Computed values

Task: estimate the r2SCAN+rVV10 result for an ordered Ta0.25Nb0.75(110) slab (Fm-3m) (9.4 Å slab) (remark: doubtful: it includes the strain energy of another functional's geometry).
Answer: surface energy 2.55 J m-2

Q: What does PBEsol give for a WGeSi(010) slab (Cm) (4.6 Å slab)?
A: The avg. NN distance r_NN is 2.528 Å, the separation of the film's two opposite outermost atomic planes is 3.157 Å and the separation of the closest pair of atoms is 2.384 Å.

Q: What does PBE+D3(BJ) give for a 2D sheet of TiRhCl6 (C2) (1L nanosheet) (remark: doubtful: the cell's symmetry or starting geometry may have kept it from a lower structure)?
A: The avg. NN distance r_NN is 2.374 Å, the z_max − z_min of the atomic positions is 2.733 Å and the cell parameter a is 6.057 Å.

Task: estimate the r2SCAN result for a (001)-oriented film of HfC (slab thickness of about 12 Å).
Answer: electronic DOS in a window of about ±0.2 eV centered on the Fermi energy 0.128 states/eV per atom

Task: estimate the PBE result for a Sn_Ti center (next to 3 C and 3 N) in Ti3CN2 (P-3m1) (on 1 of 12 sublattice sites) (remark: doubtful: it includes the strain energy of another functional's geometry).
Answer: ΔE_sub 6.87 eV

Q: What does PBE give for a neutral Si interstitial in Si3C (P-4m2) (32-atom cell)?
A: The electronic DOS in a window of about ±0.4 eV centered on the Fermi energy is 0.136 states/eV per atom.

Task: estimate the PBE result for a S_N center (site 4 of 4) in alpha-Si3N4 (on 1 of 16 sublattice sites) (remark: doubtful: it includes the strain energy of another functional's geometry).
Answer: ΔE_sub 4.74 eV

Task: estimate the SevenNet-0 (machine-learned potential) result for a rock-salt YSb(001) slab (9.2 Å slab).
Answer: surface energy 0.54 J m-2

Task: estimate the PBEsol result for MgCuSn (F-43m).
Answer: cell parameter a 6.156 Å
Experimentally, MgCuSn (F-43m) has a = 6.262 Å (MgAgAs type).

Task: estimate the PBEsol result for β-Co.
Answer: cell parameter a 3.462 Å, calculated density 9.433 g/cm^3, avg. NN distance r_NN 2.448 Å and separation of the closest pair of atoms 2.448 Å
When it is measured, a = 3.544 Å (γ (β), face-centered cubic) and the density is 8.793 g/cm³ (fcc, 298 K, X-ray).

Task: estimate the r2SCAN result for a wurtzite InP(10-10) slab (14.4 Å slab).
Answer: electron affinity χ 3.99 eV
Experimentally, InP (F-43m) has an electron affinity of 4.35 eV.

Q: What does PBEsol give for a 2D sheet of SnPtSe4 (P2/m) (2-layer)?
A: The electron affinity χ is 4.72 eV.

Task: estimate the r2SCAN+D3(BJ)-ATM result for TiAl2 (Cmmm).
Answer: average volume per atom 15.5 Å^3/atom
Measurements on it find a volume of 16.09 Å³/atom (diffraction).

Task: estimate the LDA result for a Se_As center in Ga4As3N (P-43m) (on 1 of 12 sublattice sites).
Answer: electronic DOS in a window of about ±0.4 eV centered on the Fermi energy 0.081 states/eV per atom

Task: estimate the PBE result for a W6C5(110) slab (C2/m) (8.7 Å slab) (remark: doubtful: it includes the strain energy of another functional's geometry).
Answer: surface energy 2.20 J m-2

Task: estimate the Vashishta (force field) result for α-quartz SiO2 (P3221).
Answer: average volume per atom 12.6 Å^3/atom
In the lab, it shows a volume of 12.57 Å³/atom (diffraction).

Q: What does r2SCAN+rVV10 give for In2SeS (R3m)?
A: The theoretical band gap is 0.90 eV.

Q: What does r2SCAN give for an ordered Hf0.5Ti1.5N(010) slab (Amm2) (10.4 Å slab)?
A: The surface energy is 2.36 J m-2.

Task: estimate the PBE result for InCu3O2 (P2) (remark: doubtful).
Answer: cell parameter a 4.685 Å

Task: estimate the HSE06@PBE result for a LiBGeO4(100) slab (I-4) (6.8 Å slab).
Answer: ionization potential (IP) 8.48 eV

Task: estimate the PBEsol result for phenacite-type Ge3N4.
Answer: elastic stiffness c44 65.23 GPa

Task: estimate the PBE+D3(BJ) result for SnPtS4 (P2/m).
Answer: m_e* 0.49 m₀

Task: estimate the LDA result for a Hf3CN2(10-10) slab (P-3m1) (11.0 Å slab).
Answer: surface energy 3.31 J m-2

Task: estimate the SCAN result for Sn4Sb2BrCl (P2/m) (remark: doubtful: it includes the strain energy of another functional's geometry).
Answer: mixing enthalpy with respect to R-3m Sn2SbCl and R-3m Sn2SbBr 2.761 meV/atom